DFT results

formula; space group; case; measured; method; remark; volume [Å³/atom]
CdSn3O4; Amm2; -1% biaxial strain in the (001) plane; -; HSE06+D3(BJ); -; 16.0
titanium diselenide; Pbcn; -0.8% biaxial strain parallel to (001); unstrained TiSe2 (P-3m1): volume 21.80 Å³/atom (diffraction); GFN1-xTB (tight binding); doubtful: it relaxed to a cell whose proportions differ from the given one's by over 8%; 19.7
Sr2CoAuC (strontium cobalt gold carbide); P4/mmm; -; -; LDA; -; 20.3
Ca2Au2AsBi; P3m1; -; -; r2SCAN; -; 24.4